Computed values

formula & symmetry & case & experimental value & theory & result \\
\hline
GeHfO4 & P2_1/m & -1.5% uniaxial deformation along [100] & unstrained GeHfO4 (I41/a): volume 10.34 Å³/atom (diffraction) & SevenNet-l3i5 (machine-learned potential) & volume 18.0 Å³ per atom \\
Al4NPSb2 & R3m & P = 2 GPa & - & PBEsol & DOS within ~0.2 eV of E_F 0.219 states/eV per atom \\